Compound, Symmetry, Functional, Remark, Result, measured
Na3CaTaO5, P-1, G0W0@r2SCAN, -, minimum over k of E_c(k) − E_v(k) in r2SCAN-based G0W0 7.04 eV; smallest vertical gap minus band gap by single-shot GW on r2SCAN orbitals 0.02 eV, -
AlSe, R3m, r2SCAN+rVV10, -, formation energy from the elements -0.82 eV per atom, -
Li6PoO2, Fd-3m, r²SCAN, -, ρ_calc 3.86 g/cc; E_compound − E_competing phases 22 meV/atom; cohesive energy of the solid 3.56 eV per atom, -
Tl2Sr3Pb2F12, C2/m, GGA-PBEsol, -, mean atomic volume 18.4 Å3/atom, -
NaOH, Pnma, HSE, -, computed minimum vertical gap between the valence and conduction bands 5.30 eV, -
Sr3YInO6, R-3c, r²SCAN, -, ρ_calc 5.60 g/cc; cohesive energy of the solid 5.55 eV per atom, -
"TiC on 1.8 nm HfO2 and 0.4 nm SiO2, cap plane with 1 Al, oxygen plane with 2 N, contact plane with 4 Al", -, GGA-PBE, -, interfacial separation energy 6.04 J/m², -
O incorporated into Al34Ga14N48, -, "Our DFT code (r2SCAN, Freysoldt)", -, (+1/−1) charge transition level (CTL) depth -0.430 eV; U parameter of the defect centre 0.958 eV; optical ionisation energy (E_opt) 2.18 eV, -
HgCl2, Pnma, r2SCAN+rVV10, -, mean atomic volume 26.4 Å3/atom, volume 27.37 Å³/atom (diffraction)
Ba2RhI2, R-3m, vdW-DF3-opt2, -, computed electronic band gap 0.00 eV, -
Zr2Pt2In, P4/mbm, r²SCAN, -, magnetic moment 0.00 μ_B/atom, -
LaOI, P4/nmm, HSE, -, computed electronic band gap 4.59 eV, "band gap 4.82 eV (powder, diffuse reflectance)"
LiBC, P6_3/mmc, r²SCAN, -, magnetic moment 0.00 μ_B/atom, -
Si(111) surface with 2/3 ML H and 1/3 ML SH at a strain of −1.5%, -, GGA-PBEsol, counted from the hydrogen-terminated face, change in surface stress (Δf) 0.0980 N/m, -
Na3RhF6, P21/c, HSE, -, computed minimum vertical gap between the valence and conduction bands 4.70 eV, -
"GaAs containing 10^18.8 Zn atoms/cm³, grown at 500 °C and anion richness 1 (0 = anion-poor, 1 = anion-rich)", -, VASP (PBEsol), -, decimal logarithm of the hole number density per cubic centimetre 18.80; acceptor level measured from the valence-band edge 0.0212 eV; base-10 logarithm of the compensating charge per cubic centimeter 14.49; dopant chemical potential relative to saturation -0.515 eV, -